First-principles data

crystal & space group & system & method & remark & V/N [A^3/atom] & lab value \\
\hline
BiSbO2Se2 & Cmmm & - & MACE-MPA-0 (machine-learned potential) & doubtful: it relaxed to a cell whose proportions differ from the given one's by over 8% & 22 & - \\
Ni3Cu3Al2 & P-4m2 & - & PET-OMat-S (machine-learned potential) & - & 12 & - \\
TiNiGeV & Pmn2$_{1}$ & - & DFT (r2SCAN) & - & 14 & - \\
ordered In$_{0.25}$Ga$_{0.75}$Se$_{0.5}$S$_{0.5}$ & P3m1 & [11$\bar{2}$0] axis strained uniaxially by -1% & PBE+D3(BJ) & - & 24 & - \\
VSi & F$\bar{4}$3m & - & DFT (r2SCAN) & - & 21 & - \\
Sn$_{3}$Si$_{2}$GeO$_{12}$ & P2 & under an applied pressure of 10 GPa & DFT (r2SCAN) & - & 11 & - \\
IrPt$_{2}$NiSi$_{2}$ & R$\bar{3}$m & - & DFT (LDA) & - & 14 & - \\
cubic perovskite BaMoO$_{3}$ & - & - & r²SCAN+rVV10 & - & 13 & - \\
CdGeNBi & P3m1 & - & DFT-PBE & - & 24 & - \\
RbCd$_{2}$AsSe & I$\bar{4}$m2 & - & BLYP & - & 38 & - \\
SiC & P63mc & +0.5% biaxial strain in the (0001) plane & Tersoff (force field) & - & 10 & unstrained SiC (51-layer polytype, R3m): volume = 10.34 Å³/atom (diffraction) \\
K2AgSbCl6 & Fm-3m & - & DFT-PBEsol & - & 29 & - \\
rubidium tetrachloropalladate (Rb$_{2}$PdCl$_{4}$) & P4/mmm & (001)-plane biaxial strain: +0.8% & PET-MAD-S 1.6 (machine-learned potential) & - & 33 & - \\
CoNi3Ge2Si2 & Pm & -0.8% biaxial strain in the (010) plane & DFT-PBE & - & 13 & - \\
CoNiGeSi & P2$_{1}$ & - & DFT-PBE & - & 12 & - \\
SrSnPb$_{2}$ & P4/mmm & under an applied pressure of 0.5 GPa & PBE+D3(BJ) & - & 30 & - \\
Ru$_{4}$Cu$_{3}$Al$_{3}$ & C2/m & (001)-plane biaxial strain: +1.5% & DFT (r2SCAN) & - & 13 & - \\
rock-salt TiN & Fm-3m & +1.6% uniaxial strain along [001] & MEAM (force field) & - & 10 & unstrained TiN (Fm-3m): volume = 9.49 Å³/atom (diffraction) \\
NiAu$_{2}$InSn & P3m1 & under an applied pressure of 4.5 GPa & DFT-PBE & - & 20 & - \\
Pb2CrReO6 & Fm-3m & - & DFT-PBEsol & doubtful & 12 & - \\
ordered Hf$_{0.5}$Zr$_{0.5}$N & P$\bar{6}$m2 & - & DFT-PBEsol & - & 12 & - \\
SnSi2 & I4/mmm & -2.25% biaxial strain in the (110) plane & MACE-MPA-0 (machine-learned potential) & - & 19 & - \\
SnBiSbSe4 & R3m & - & r²SCAN+rVV10 & - & 27 & - \\
ordered Ga$_{0.75}$Al$_{0.25}$N & Pm & under an applied pressure of 15 GPa & MACE-MPA-0 (machine-learned potential) & - & 11 & - \\
α-quartz SiO2 & P3221 & - & PET-OMAD-S+D3(BJ) (machine-learned potential) & - & 12 & volume = 12.58 Å³/atom (298 K, diffraction) \\
ordered Mg$_{0.5}$Zn$_{0.5}$O & P3m1 & [0001] axis strained uniaxially by -1% & DFT-PBE & - & 12 & - \\
Al$_{4}$N$_{3}$P & Pm & (001)-plane biaxial strain: +0.5% & PET-MAD-S 1.6 (machine-learned potential) & - & 13 & - \\
LaMnGa2 & P4/mmm & -1.2% biaxial strain in the (001) plane & MACE-MPA-0 (machine-learned potential) & - & 20 & - \\
ZrSSe & P3m1 & - & rev-vdW-DF2 & - & 24 & - \\
In$_{4}$GaAl$_{2}$P$_{7}$ & R3m & - & GFN1-xTB (tight binding) & - & 24 & - \\
post-perovskite calcium ruthenium trioxide & - & - & SevenNet-0 (machine-learned potential) & - & 12 & CaRuO3 (Pnma): volume = 11.29 Å³/atom (diffraction) \\
ordered Sn$_{0.5}$Ge$_{0.5}$Te & R$\bar{3}$m & (0001)-plane biaxial strain: +0.8% & PET-OMat-S (machine-learned potential) & - & 30 & - \\